DFT results

crystal	symmetry	case	method	lattice parameter a [angstrom]	lattice parameter b [angstrom]	c-axis lattice parameter [angstrom]	crystallographic density D_x [g cm⁻³]	mean nearest-neighbour (NN) spacing [angstrom]	shortest center-to-vertex distance in the Cu coordination polyhedron [angstrom]	experiment
epsilon1-Cu3Ge	Pmmn	-0.5% uniaxial strain along [001]	DFT (r2SCAN)	4.183	5.256	4.499	8.841	2.569	2.562	Cu3Ge (Pmmn): a = 4.2 Å (on the paper's own axes)